{"formula": "Li2LuScO4", "sg": "I-4m2", "xc": "DFT-HSE06", "calculated VBM–CBM gap [eV]": 5.91}
{"formula": "tetragonal Cs3FeCl5", "sg": "I4/mcm, no. 140", "xc": "r2SCAN+U+rVV10", "calculated VBM–CBM gap [eV]": 2.92}
{"formula": "Ta5Si3C", "sg": "P63/mcm", "xc": "DFT-PBE", "calculated VBM–CBM gap [eV]": 0.00}
{"formula": "orthorhombic BaCdS2", "sg": "Pnma, no. 62", "xc": "an optimally tuned hybrid with spin-orbit coupling", "calculated VBM–CBM gap [eV]": 3.22}
{"formula": "monoclinic LiNiNbO4", "sg": "C2/m, no. 12", "xc": "r2SCAN+U", "calculated VBM–CBM gap [eV]": 2.59}
{"formula": "KTlF4", "sg": "P4/mmm", "xc": "DFT-HSE06", "calculated VBM–CBM gap [eV]": 3.95}
{"formula": "Nb2Ni3Si Laves phase", "xc": "DFT-PBE", "calculated VBM–CBM gap [eV]": 0.00}
{"formula": "LaCrO3", "sg": "Pnma", "xc": "DFT-HSE06", "calculated VBM–CBM gap [eV]": 4.40, "measured": "optical gap = 3.4 eV (orthorhombic, optical measurement)"}
{"formula": "trigonal BiTeF", "sg": "P3m1, no. 156", "xc": "DFT-HSE06", "calculated VBM–CBM gap [eV]": 1.60}
{"formula": "tetragonal Sr(N3)2", "sg": "I4/mcm, no. 140", "xc": "DFT-r2SCAN", "calculated VBM–CBM gap [eV]": 3.31}
{"formula": "RbAu2PS4", "sg": "I222", "xc": "DFT-HSE06", "calculated VBM–CBM gap [eV]": 2.34}
{"formula": "orthorhombic Li2MgGeO4", "sg": "C222_1, no. 20", "xc": "DD-r2SCANH with spin-orbit coupling", "calculated VBM–CBM gap [eV]": 7.93, "measured": "Li2MgGeO4 (orthorhombic Pmn2_1, Pmn21): band gap = 5.47 eV (powder, 300 K, diffuse reflectance spectroscopy)"}